In the lab, unstrained SnCdCu2S4 (stannite, I-42m) shows a band gap of 1.29 eV (direct).
Task: estimate the DFT-r2SCAN result for stannite SnCdCu2S4 (-0.5% uniaxial strain along [100]).
Answer: calculated band gap 0.32 eV

Task: estimate the DFT-r2SCAN result for WCs3O8 [I-42m].
Answer: calculated band gap 0.00 eV

Task: estimate the vdW-DF-C09 result for WTa2HfC3 [R3m].
Answer: calculated band gap 0.00 eV

Q: What does DFT-HSE06 give for InSbS2 [R3m] (-0.75% biaxial strain in the (0001) plane)?
A: The calculated band gap is 0.64 eV.

Q: What does optB88-vdW give for Ag2SiSeTe2 [Cmc2_1] (+1.6% biaxial strain in the (100) plane, other dimensions held) (remark: doubtful: the gap is so narrow that the bands may be crossed or inverted)?
A: The calculated band gap is 0.14 eV.

Q: What does DFT-HSE06 give for Al3InP4 [Amm2] (+2% biaxial strain in the (100) plane)?
A: The calculated band gap is 1.95 eV.

Q: What does TASK give for Bi2Sb4O8BrCl [I4/mmm]?
A: The calculated band gap is 1.76 eV.

When unstrained Nb3Sn (A15, Pm-3n) is measured, the band gap is 0 eV (a metal, no gap).
Task: estimate the DFT-r2SCAN result for A15 Nb3Sn [Pm-3n] (+2.4% uniaxial strain along [001], other dimensions held).
Answer: calculated band gap 0.00 eV

Task: estimate the DFT-HSE06 result for BiGaNa [C2/m] (+3.6% shear strain between [100] and [010]).
Answer: calculated band gap 0.00 eV

Task: estimate the MS-B86bl result for In5AgLa [P4/mmm].
Answer: calculated band gap 0.00 eV

When CsIO3 (R3m) is measured, the band gap is 4.2 eV (powder).
Task: estimate the BLYP result for CsIO3 [R3m].
Answer: calculated band gap 2.63 eV

Q: What does DFT-HSE06 give for W3MoO12 [I4mm] (at 12 GPa)?
A: The calculated band gap is 1.53 eV.